Formula, Space group, System, experimental value, Method, Remark, Calculated lowest direct bandgap [eV]
Ba3MgNb2O9, P-3m1, -, -, HSE06@PBE, -, 4.848
beta-platinum dioxide, "Pnnm, No. 58", "+2.4% (001) biaxial strain, out-of-plane dimension fixed", -, r2SCAN meta-GGA, -, 0.917
magnesium silicon arsenide (MgSiAs₂), "Pna2₁, No. 33", -, MgSiAs2 (I-42d): optical gap = 1.83 eV (at an unstated temperature), HSE06@PBE, -, 2.269
CaB₂SnO₆, "R-3, No. 148", -, -, r2SCAN meta-GGA, -, 4.704
ScInO3, R-3, -1% biaxial strain in the (0001) plane, -, DFT-LDA, -, 3.081
SrPbTi₂O₆, "Pmm2, No. 25", -, -, HSE06 hybrid DFT, -, 4.244
potassium chloride (KCl), -, at 4 gigapascals, KCl (Fm-3m) at ambient pressure: band gap = 8.5 eV, optB88-vdW, -, 5.778
Na₂TaNbO₆, "P4/mmm, No. 123", -, -, HSE06@PBE, -, 3.975
InAl5Sb6, C222, +3.6% uniaxial strain along [100], -, HSE06@PBE, -, 1.576
ScInAlN3, I4mm, +1.5% biaxial strain in the (001) plane, -, mBJ, -, 1.953
Li4Ti2PbSiO10, P-4m2, on the lattice of Li4Ti2SiGeO10, -, r2SCAN meta-GGA, -, 2.816
InGaO3, C2/m, -, "band gap = 3.3 eV (β-Ga2O3 type, approximate)", WC, -, 1.383
Al₂PSb, "P3m1, No. 156", -1% strain applied along the [11-20] axis, -, GW (G0W0@PBE), -, 0.989
Sc3GaAl2N6, Cm, -, -, DFT (PBE), -, 2.873
Y₂Ge₂O₅, "P-3m1, No. 164", -, -, HSE06 hybrid DFT, -, 1.651
La₄MgOS₆, "P6₃mc, No. 186", +1% strain applied along the [0001] axis, -, DFT-LDA, -, 2.834
HfTi₃O₈, "C222, No. 21", "+4.5% (010) biaxial strain, out-of-plane dimension fixed", -, GFN1-xTB (tight binding), -, 1.614
antimony triselenide (Sb₂Se₃), "Pnma, No. 62", +1% strain applied along the [010] axis, unstrained Sb2Se3 (Pnma): smallest direct gap = 1.22 eV, HSE06@PBE, -, 1.240
rock-salt ScN, Fm-3m, -, smallest direct gap = 2.1 eV (rock-salt), HSE06 hybrid DFT, "doubtful: the step to a band edge, which was taken from another method's bands, may not hold here", 1.976
NaBeSb, P63/mmc, -1.6% biaxial strain in the (0001) plane, -, GW (G0W0@PBE), -, 2.126
Cs₂Sn₂Cl₃Br₃, "Pmm2, No. 25", "(001) biaxial strain, ε = +1.2%", "unstrained CsSnCl1.5Br1.5 (alloy, Pm-3m): band gap = 2.26 eV (diffuse reflectance)", HSE06 hybrid DFT, -, 1.474
YSc₂InN₄, "Pmm2, No. 25", -, -, WC, -, 0.650
Sn₂ZrTiO₆, "P4mm, No. 99", at 4 gigapascals, -, HSE06 hybrid DFT, "doubtful: the step to a band edge, which was taken from another method's bands, may not hold here", 3.540
Ge₃Hf₃N₈, "P-6, No. 174", -, -, HSE06@PBE, -, 2.904